Cu3 S2 Te2 V1 (space group Cmm2)
functional: PBEsol
mean atomic volume: 21.5 Å^3/atom

Ba2 P2 Sn1 (space group P2₁/c)
functional: PBEsol
mean atomic volume: 30.7 Å^3/atom

ordered OsSi₀.₅Ge₀.₅ (space group P2₁)
functional: PBEsol
mean atomic volume: 14.0 Å^3/atom

F4 K1 Mo1 Na1 O2 (space group P4/nmm)
functional: HSE06
mean atomic volume: 16.8 Å^3/atom

B2 iron monosilicide
functional: LDA
mean atomic volume: 9.9 Å^3/atom

ordered Mg₂Al₀.₅Ga₁.₅S₅ (space group Cm)
functional: r2SCAN+D3(BJ)
mean atomic volume: 19.7 Å^3/atom

F6 Hg1 Pb2 (space group Immm)
functional: HSE06
mean atomic volume: 16.5 Å^3/atom

Ga3 Pt1 Sr1 (space group I4mm)
functional: PET-OMat-S (machine-learned potential)
mean atomic volume: 21.2 Å^3/atom

Rh2In3 (space group P-3m1)
functional: PET-OMAD-S (machine-learned potential)
mean atomic volume: 18.9 Å^3/atom

Pt1 V4 (space group R-3m)
functional: PET-MAD-S 1.6 (machine-learned potential)
mean atomic volume: 13.5 Å^3/atom

Ir6Al2B (space group Fm-3m)
functional: r2SCAN+rVV10
mean atomic volume: 13.4 Å^3/atom

Co3 Ge4 Hf1 Pd3 (space group Pm)
functional: PBEsol
mean atomic volume: 14.1 Å^3/atom

Ga1 Ti2 (space group Cmcm)
functional: r2SCAN
mean atomic volume: 16.1 Å^3/atom
measured: Ga1 Ti2 (P63/mmc): volume 16.15 Å³/atom (diffraction)

MoFe2Pt3 (space group P4/mmm)
functional: PET-OMat-S (machine-learned potential)
mean atomic volume: 14.5 Å^3/atom

Fe1 Ge1 Sc2 Si1 (space group C2/m)
functional: HSE06
mean atomic volume: 16.3 Å^3/atom

Ag5 Au7 (space group C2/m)
functional: PET-OMAD-S (machine-learned potential)
mean atomic volume: 16.8 Å^3/atom